Calculated properties

## YAB (YAB)
r²SCAN results
average static dielectric constant: 10.0
average polar phonon energy: 74 meV
mean phonon frequency: 73 meV
measured: static permittivity = 11.7 (in the basal plane, 295 K, parallel-plate capacitor)

## trigonal MgCdTe2 [P3m1]
r²SCAN results
average static dielectric constant: 8.6
average polar phonon energy: 26 meV
mean phonon frequency: 16 meV